[LDA] ScZrN2 (space group P4/mmm), (110) surface, 11.3 Å film: DOS near EF (about ±0.2 eV) = 0.291 states/eV per atom
[MS-PBEl] Y3Ag3Si2Ge (space group P-62m), (10-10)-oriented surface, 12.1-Å-thick slab: vacuum work function = 2.67 eV
[PET-MAD-S 1.6 (machine-learned potential)] β-ZrSi (space group Cmcm), (100) surface, 5.6 Å film: surface formation energy = 2.38 J m-2
[r2SCAN] BaPdInSn2 (space group I4mm), (100)-oriented surface, 7.3-Å-thick slab: vacuum work function = 3.68 eV
[DD-RSH-CAM] KRhO2 (space group R-3m), substitutional Pt on the Rh site, 1 out of 7 (remark: doubtful): computed widest DOS gap near the Fermi level EF = 2.247 eV
[rev-vdW-DF2] Ta4Mo5 (space group I4/mmm): DOS near EF (about ±0.2 eV) = 0.608 states/eV per atom
[SevenNet-0 (machine-learned potential)] ZrNbO4 (space group I41md), (110)-oriented surface, 9.6-Å-thick slab: surface formation energy = 0.87 J m-2
[r2SCAN] Ba2AuN (space group R3m), (11-20)-oriented surface, 4.0-Å-thick slab: average distance from each atom to its closest neighbor = 2.707 Å, z_max − z_min of the slab's atomic positions = 2.412 Å, min. internuclear distance = 2.495 Å
[PBEsol+DMFT] H4MnO2Br2 (space group C2/m), neutral interstitial Mn, 36-atom host supercell (remark: not the ground state): max. long-lived d moment (PM state) = 4.853 Bohr magnetons, largest unscreened (instantaneous) d-shell local moment = 4.867 Bohr magnetons
[r2SCAN] CaBi2O4 (space group Fdd2), (010)-oriented surface, 8.9-Å-thick slab (remark: doubtful: it includes the strain energy of another functional's geometry): surface formation energy = 0.49 J m-2
[HSE06+D3] Bi2Te3 (space group R3m): volume per atom = 35.1 Å³/atom; vs lab value: Bi2Te3 (R-3m): volume = 33.95 Å³/atom (diffraction)
[HISS] Mg2PN3 (space group Cmc21): computed widest DOS gap near the Fermi level EF = 6.008 eV, computed energy gap between occupied and unoccupied states = 6.008 eV; vs lab value: band gap = 5.0 eV (powder, diffuse reflectance)